{"compound": "Li3PSe2S2", "space_group": "P-42m", "system": "2 + 2 superlattice", "method": "PET-OMAD-S (machine-learned potential)", "volume [Å³/atom]": 21}
{"compound": "CdMgO2", "space_group": "P-4m2", "method": "PBEsol", "elastic Debye temperature [K]": 333.5}
{"compound": "BiScSe2Te", "system": "two-dimensional crystal", "method": "r2SCAN", "remark": "doubtful: it includes the strain energy of another functional's geometry", "formation energy [eV/atom]": -1.1}
{"compound": "WO2", "system": "two-dimensional crystal, bilayer, one layer rotated by 180°, O directly above W", "method": "rev-vdW-DF2", "ionization energy [eV]": 6.5}
{"compound": "Bi2SeTe2", "system": "sheet, two layers, parallel, Te over Se", "method": "HSE06@PBE", "remark": "doubtful", "ionization energy [eV]": 6.0}
{"compound": "Al2InAs2P", "space_group": "P3m1", "method": "PET-OMat-S (machine-learned potential)", "volume [Å³/atom]": 24}
{"compound": "VScSiGe", "space_group": "Pm", "system": "SL with (m, n) = (1, 1)", "method": "PET-OMAD-S (machine-learned potential)", "shear modulus (Hill average) [GPa]": 72.08, "Young's modulus (Hill average) [GPa]": 181.8, "highest zone-centre vibration of the computed cell [cm⁻¹]": 383.8}
{"compound": "TaYO4", "space_group": "P2_1", "method": "MACE-MPA-0 (machine-learned potential)", "bulk modulus [GPa]": 157}
{"compound": "MoTaZr", "space_group": "Cmmm", "system": "SL with (m, n) = (1, 1)", "method": "SevenNet-0 (machine-learned potential)", "volume [Å³/atom]": 19}
{"compound": "GaInSe2", "system": "two-dimensional crystal, untwisted bilayer, Se facing a hollow of the other layer", "method": "r²SCAN+D3(BJ)", "remark": "doubtful", "electron affinity [eV]": 4.6}
{"compound": "PbSnCSi", "space_group": "Pmm2", "system": "SL with (m, n) = (3, 3)", "method": "PBEsol", "volume [Å³/atom]": 22}
{"compound": "B2 LiMg", "space_group": "Pm-3m", "method": "PBE", "volume [Å³/atom]": 20}
{"compound": "zinc-blende AlP", "method": "GFN1-xTB (tight binding)", "bulk modulus [GPa]": 69, "experiment": "bulk modulus 95 GPa"}
{"compound": "PtNiPd2Ge4", "space_group": "Pm", "system": "SL with (m, n) = (1, 1)", "method": "PBE", "density of states within about 0.4 eV of the Fermi level [states/eV per atom]": 0.296}
{"compound": "cubic perovskite SrTaO3", "space_group": "Pm-3m", "method": "PBEsol", "lattice constant a [Å]": 4.023, "density [g/cm³]": 8.075, "mean distance to the nearest neighbour [Å]": 2.178, "mean distance from Ta to its 6 nearest neighbours [Å]": 2.011, "experiment": "SrTaO3 (Pm-3m): a = 4.05 Å (film, 74 nm, FFT of cross-sectional TEM image)"}
{"compound": "ZnCdO2", "space_group": "P4/mmm", "method": "SevenNet-l3i5 (machine-learned potential)", "volume [Å³/atom]": 12}
{"compound": "PbSe", "system": "two-dimensional crystal, two monolayers in the same orientation, lead above selenium", "method": "rev-vdW-DF2", "remark": "doubtful", "electron affinity [eV]": 6.0}
{"compound": "cubic GaAs", "method": "PBEsol", "shear modulus (Hill average) [GPa]": 42.07, "Young's modulus (Hill average) [GPa]": 104.7, "elastic constant C11 [GPa]": 107.4, "elastic constant C12 [GPa]": 48.66, "elastic constant C44 [GPa]": 53.52, "Poisson's ratio (Hill average)": 0.244, "experiment": "shear modulus 46.6 GPa, Young's modulus 117 GPa, C11 119.1 GPa, C12 53.2 GPa, C44 59.4 GPa (at room temperature, on a single crystal), Poisson's ratio 0.24"}
{"compound": "WMoS3Se", "space_group": "P3m1", "system": "SL with (m, n) = (1, 1)", "method": "PBE+D3(BJ)", "density [g/cm³]": 7.026, "mean distance to the nearest neighbour [Å]": 2.425, "lattice constant a [Å]": 3.181, "lattice constant c [Å]": 12.27, "mean distance from Mo to its 6 nearest neighbours [Å]": 2.458, "mean distance from W to its 6 nearest neighbours [Å]": 2.413}
{"compound": "GaSe", "system": "two-dimensional crystal, bilayer, one layer rotated by 180°, Se directly above Ga", "method": "r²SCAN+D3(BJ)", "ionization energy [eV]": 5.7}
{"compound": "AgCo", "space_group": "P-6m2", "method": "PBE+D2", "density of states within about 0.4 eV of the Fermi level [states/eV per atom]": 1.104, "spin polarisation near the Fermi level [%]": -73.18, "largest spin moment on one atom [μB]": 1.823}
{"compound": "PtSe2", "system": "two-dimensional crystal, double layer, interlayer rotation 180°, Se over a subsurface Se site", "method": "PW91", "remark": "doubtful", "ionization energy [eV]": 5.0}
{"compound": "WSe2", "system": "two-dimensional crystal, 2L, θ = 180°, Se-over-hollow registry", "method": "PBE+D3(BJ)", "calculated smallest direct gap [eV]": 1.665}
{"compound": "AlZnFe2Co4", "space_group": "P4/mmm", "system": "1 + 1 superlattice", "method": "LDA", "net magnetic moment [μB/atom]": 1.1}